DFT results

tetragonal MoPd3Zn2 (space group P4/mmm, no. 123) | MACE-MPA-0 (machine-learned potential) | volume per atom 14.6 Å³ per atom
LaCuO2 (space group Pmma) | DFT-PBEsol | softest optical mode frequency at q = 0 (negative if unstable) -90.89 cm-1
cubic WMnNiAl (space group F-43m, no. 216), +1.5% shear strain between [001] and [110] | rMS-RPBEl | density of electronic states g(E) within roughly 0.2 eV on either side of the Fermi level 1.048 states/eV per atom | average vF 2.726 10⁵ m/s | total energy per atom referenced to zero strain 1.169 meV/atom | shear stress component 1.938 GPa
tetragonal KAlSiO4 (space group I-4, no. 82) | MACE-MPA-0 (machine-learned potential) (remark: without LO-TO splitting) | top zone-centre optical mode 988 cm-1
MgTeO4 (space group I-4), on the lattice of MgSeO4 | rev-vdW-DF2 | theoretical electronic band gap 3.15 eV
tetragonal NbPtSi (space group P4/nmm, no. 129) | DFT-PBEsol | formation enthalpy -0.69 eV per atom
K2CdSnS4 (space group C2), -0.8% uniaxial strain along [010] | RS-DDH | theoretical electronic band gap 3.56 eV; vs lab value: unstrained K2CdSnS4 (monoclinic): band gap = 2.2 eV
Zn2SSe (space group P-4m2) | MACE-MPA-0+D3(BJ) (machine-learned potential) | relative energy E_rel (reference: R3m structure) -1.67 meV/atom
cubic NaLuRuH6 (space group F-43m, no. 216) | r2SCAN+D3(BJ)-ATM | volume per atom 8.9 Å³ per atom
hexagonal yttrium(II) oxide (YO) (space group P63/mmc, no. 194) | hybrid DFT (HSE06) | density of electronic states g(E) within roughly 0.2 eV on either side of the Fermi level 0.296 states/eV per atom
cubic TiAuZn2 (space group Fm-3m, no. 225) | DFT-PBEsol | density of electronic states g(E) within roughly 0.2 eV on either side of the Fermi level 0.771 states/eV per atom | average vF 2.654 10⁵ m/s | arithmetic mean of the Voigt and Reuss shear moduli 44.56 GPa | E_VRH 120.9 GPa | C11 165.8 GPa | C12 127.5 GPa
L21 Co2MnSb, at 1.5 GPa | DFT (LDA) | volume per atom 12.4 Å³ per atom
NaCl-type strontia, +2.25% uniaxial strain along [001] | DFT (LDA) | total energy per atom referenced to zero strain 4.437 meV/atom | longitudinal stress in uniaxial tension (+) or compression (−) 3.719 GPa
Ca2Rh2Ag (space group C2/m) | DFT (r2SCAN) | volume per atom 21.0 Å³ per atom
Ti4Pt4Sn3Si (space group P-43m) | TM | theoretical electronic band gap 0.91 eV
monoclinic Y6C3Se2S (space group C2/m, no. 12), +0.5% biaxial strain in the (001) plane | DFT-PBEsol | theoretical electronic band gap 0.00 eV
trigonal ZrVNbN3 (space group P3m1, no. 156) | HSE12s | volume per atom 10.3 Å³ per atom
In3ScAl2Sb6 (space group Pmm2) | DFT (LDA) | theoretical Eg (direct) 0.514 eV
TiAs (space group P4/nmm) | hybrid DFT (HSE06) | density of electronic states g(E) within roughly 0.2 eV on either side of the Fermi level 0.516 states/eV per atom | average vF 5.062 10⁵ m/s
BeO (space group F-43m), at 8 GPa | DFT-PBEsol (remark: without LO-TO splitting) | top zone-centre optical mode 765 cm-1; vs lab value: BeO (bromellite, P63mc) at ambient pressure: highest zone-centre phonon = 1097 cm⁻¹ (Raman)
tetragonal SrCa2LiN (space group P4/mmm, no. 123), on the lattice of SrCa2AgN | DFT-PBEsol | electron-phonon resistivity at 300 K 23.6 micro-ohm cm
trigonal ZrMoSe3Te (space group P3m1, no. 156), +1% biaxial strain in the (0001) plane | r2SCAN+rVV10 | out-of-plane strain normal to (0001) -0.593 %
orthorhombic InGaTe3 (space group Cmc21, no. 36), +4.5% uniaxial strain along [100] | rVV10 | softest optical mode frequency at q = 0 (negative if unstable) 21.07 cm-1
Ga3Al5As8 (space group R3m) | DFT-PBEsol | theoretical electronic band gap 0.96 eV
corundum-type vanadium trioxide (space group R-3c, no. 167), +1.6% uniaxial strain along [0001] | DFT (r2SCAN) | average transverse strain -0.562 %
monoclinic ordered Hf0.5Ti0.5Te3 (space group Pm, no. 6) | rev-vdW-DF2 | formation enthalpy -0.56 eV per atom
monoclinic Sc6Cr2InS3 (space group C2/m, no. 12) | DFT (r2SCAN) (remark: not the ground state) | avg. NN distance at the Cr site (6 neighbors) 3.030 Å
La2PtGa (space group P4/mmm) | DFT-PBEsol | average vF 3.833 10⁵ m/s | arithmetic mean of the Voigt and Reuss shear moduli 20.88 GPa | E_VRH 57.18 GPa | C11 109.7 GPa | C12 59.57 GPa | C13 62.34 GPa
orthorhombic LaLu3O6 (space group Pmn21, no. 31), -1% biaxial strain in the (100) plane | SevenNet-0 (machine-learned potential) | total energy per atom referenced to zero strain 2.002 meV/atom | average in-plane normal stress (+ tensile, − compressive) -2.494 GPa
tetragonal Pt2PdGa (space group P4/mmm, no. 123) | WC | volume per atom 14.8 Å³ per atom
tetragonal RuPt2AgAl2 (space group P-4m2, no. 115) | DFT-PBEsol | formation enthalpy -0.15 eV per atom
c-trihafnium tetranitride, -1.5% uniaxial strain along [110] | HISS | theoretical electronic band gap 2.40 eV; vs lab value: unstrained Hf3N4 (I-43d): band gap = 2.05 eV (soft X-ray absorption and emission spectroscopy)